DFT results

Calculations on NaCl-type scandium monoselenide ((110) biaxial strain, ε = +1.5%) with optB88-vdW yield a minimum optical phonon frequency ω_min at the Γ point (imaginary modes negative) of 209.6 cm-1.
Calculations on Pt4MoHf in Pmmm with PET-OMat-S (machine-learned potential) yield a minimum optical phonon frequency ω_min at the Γ point (imaginary modes negative) of 73.68 cm-1.
With PET-OMAD-S (machine-learned potential), we obtain for Al2NbNi in P4/mmm a volume per atom of 14 A^3/atom.
Calculations on V2HfC2 in Immm with SevenNet-l3i5 (machine-learned potential) yield a volume per atom of 12 A^3/atom.
With PET-OMat-S (machine-learned potential), we obtain for ordered Cd0.75Zn0.25Se in Amm2 (+1.2% [010]/[100] shear strain) (remark: without LO-TO splitting) a highest-frequency Γ mode without LO–TO splitting of 183 cm-1.
Calculations on Li3H2F in P-3m1 with WC yield a hole effective mass m_h* harmonically averaged over directions of 1.041 m_e.
With r²SCAN+rVV10, we obtain for orthorhombic copper germanate in Pmma (remark: not the ground state) a calculated band gap E_g of 1.0 eV. In the lab, it shows an optical gap of 3.5 eV (roughly, at an unstated temperature, from the absorption edge).
With rev-vdW-DF2, we obtain for ordered Sn0.125Si0.875 in I-42m (ε_biax = -3% in the (001) plane, all other strains zero) a strain energy per atom of 25.19 meV atom⁻¹ and a mean in-plane stress (negative in compression) of -6.487 GPa.